First-principles data

Formula & Space group & System & Theory & Calculated smallest direct gap [eV] & experimental value \\
\hline
ordered Sn₀.₅Si₀.₅O₂ & Pmn2₁ & +2.4% biaxial strain in the (001) plane, other dimensions held & PBE+D3 & 1.050 & - \\
ferroelectric orthorhombic zirconia & - & -1% biaxial strain in the (001) plane & GGA-PBEsol & 3.900 & unstrained ZrO2 (monoclinic, P21/c): smallest direct gap 5.3 eV (electron energy loss spectroscopy) \\
Ga₇Te₁₀ & R32 & at 4 GPa & r²SCAN & 1.125 & - \\
ordered Zr₀.₈Hf₀.₂O₂ & R-3m & - & HSEsol & 5.328 & - \\
TiO2 & P3221 & - & PBE0 & 5.853 & TiO2 (anatase, I41/amd): smallest direct gap 3.5 eV \\
Al2AsP & R3m & - & GW (G0W0 from PBE) & 2.965 & - \\
Pb₃S₂Se & P-3m1 & +0.8% biaxial strain in the (0001) plane & HSE & 0.492 & - \\
Y2InGaO6 & P-6m2 & at 8 GPa & GGA-PBE & 2.770 & - \\
Zr₃Si₅C₈ & P-4 & - & HSE06@PBE & 1.160 & - \\
YLaGeI₂ & - & 2D sheet, +0.75% biaxial strain in its plane & HSE06@PBE & 1.052 & - \\
ordered Hf₀.₅Ti₀.₅O₂ & P2₁2₁2 & - & GGA-PBE & 2.732 & - \\
Mg₃CaH₈ & Immm & at 1.5 GPa & r2SCAN0 & 5.623 & - \\
CuK₅Se₃ & P-62m & - & GGA-PBE & 0.672 & - \\
4H-silicon carbide & - & -1.5% biaxial strain in the (0001) plane & GGA-PBE & 3.282 & unstrained SiC (3C, F-43m): smallest direct gap 6.0 eV (298 K) \\
aluminum antimonide & - & -3% biaxial strain in the (001) plane & GW (G0W0 from PBE) & 2.519 & unstrained AlSb (F-43m): smallest direct gap 2.3 eV \\
PbZnSnSe4 & I-4 & - & r2SCAN+rVV10 & 1.424 & - \\
HfTiSn2S8 & C2/m & - & HSEsol & 0.868 & - \\
AlGaO₃ & R-3c & on the lattice of InAlO3 & HSE06@PBE & 3.674 & AlGaO3 (alloy, R-3c): band gap 6.45 eV (film, XPS energy-loss onset) \\
ordered SnS₁.₅Se₀.₅ & P3m1 & +2% biaxial strain in the (0001) plane, other dimensions held & PBE+D3(BJ) & 0.788 & - \\
ordered LiCl₀.₇₅Br₀.₂₅ & Cmmm & -3% uniaxial strain along [100] & GGA-PBE & 5.578 & - \\
BiSb₃Se₄Te₂ & - & 2D sheet, -0.8% biaxial strain in its plane & HSE06@PBE & 1.652 & - \\
rock-salt cesium chloride & - & -1% biaxial strain in the (001) plane & HSE06@PBE & 6.394 & unstrained CsCl (Pm-3m): band gap 8.3 eV \\
bismuth oxyselenide & I4/mmm & +4.5% shear strain between [100] and [001] & r2SCAN+rVV10 & 1.630 & - \\
cubic cesium germanium iodide & - & - & HSE & 0.574 & CsGeI3 (R3m): band gap 1.6 eV \\